| Compound | Space group | System | measured | Functional | Remark | Result |
|---|---|---|---|---|---|---|
| Ir7Co | I4/mmm, #139 | - | - | DFT-PBEsol | - | average volume per atom 14 Å^3/atom |
| AlGaS2Se | Cmc2_1, #36 | +1.6% biaxial strain parallel to (010), zero out-of-plane strain | - | PBEsol+D3(BJ) | - | directional harmonic mean hole mass ⟨1/mh*⟩⁻¹ 0.860 m_0 |
| CaRhBr6 | R-3, #148 | - | - | SevenNet-l3i5 (machine-learned potential) | - | lowest optical phonon frequency at Γ (imaginary shown as negative) 51.04 cm-1 |
| ordered TiRhGa0.5Al0.5 | P-6m2, #187 | - | - | MACE-MPA-0 (machine-learned potential) | - | average volume per atom 15 Å^3/atom |
| LaCuO3 | R-3c | +2% uniaxial strain along [11-20] | unstrained LaCuO3 (R-3c): volume = 11.54 Å³/atom (diffraction) | PET-MAD-S 1.6 (machine-learned potential) | - | average volume per atom 11 Å^3/atom |
| WPt2Cd | P4/mmm, #123 | - | - | HISS | - | calculated bandgap energy 0.0 eV |
| FrRbNaSb | P-3m1, #164 | - | - | PET-MAD-S 1.6+D3(BJ) (machine-learned potential) | - | elastic stiffness coefficient c44 8.84 GPa; ν (Hill average) 0.252; longitudinal wave velocity of the polycrystalline aggregate 2.360 km/s; vt (polycrystal) 1.359 km/s; Debye temperature derived from elastic moduli 128.1 K |
| Mn2Ni3 | I4/mmm, #139 | - | - | DFT-r2SCAN | not the ground state | calculated density 7.904 g/cm3; mean distance to the closest neighbouring atom 2.488 Å; length of lattice vector a 2.881 Å; unit-cell parameter c 14.48 Å; ⟨dNN⟩ (Ni site, 10-fold coordination) 2.573 Å |
| Co3PtCu4 | P2/m, #10 | (001) biaxial strain, ε = +0.8% | - | DFT-r2SCAN | - | calculated bandgap energy 0.0 eV |
| Fe4IrMnSi2 | P-4m2, #115 | - | - | DFT-HSE06 | - | calculated bandgap energy 0.0 eV |
| ordered CdGe0.5Si0.5N2 | I-42m, #121 | cell parameters taken from Zn2GeSiN4 | - | DFT-PBEsol | doubtful | directional harmonic mean hole mass ⟨1/mh*⟩⁻¹ 0.490 m_0 |
| Fe6Pt5Ni | Immm, #71 | (100) biaxial strain, ε = -1% | - | DFT-PBEsol | - | length of lattice vector a 3.788 Å; lattice parameter b 7.343 Å; unit-cell parameter c 11.13 Å; calculated density 14.69 g/cm3; mean distance to the closest neighbouring atom 2.568 Å; smallest first-neighbour distance of platinum 2.542 Å |
| In2ZnTe2 | P2_1/m, #11 | - | - | DFT-PBEsol | - | DOS within ~0.2 eV of EF 0.332 states/eV per atom |
| NpCo2Si2 | I4/mmm, #139 | - | - | rMS-RPBEl | not the ground state | DOS within ~0.2 eV of EF 1.325 states/eV per atom; spin polarization near EF 68.12 %; maximum atom-resolved spin moment 3.309 Bohr magnetons |
| Zn3Hg5Se4Te4 | Cm | - | - | DFT-r2SCAN | - | E_f -0.4 eV/atom |
| SrOs2O6 | P6_3/mcm, #193 | - | - | DFT-HSE06 | - | calculated direct band gap 0.398 eV |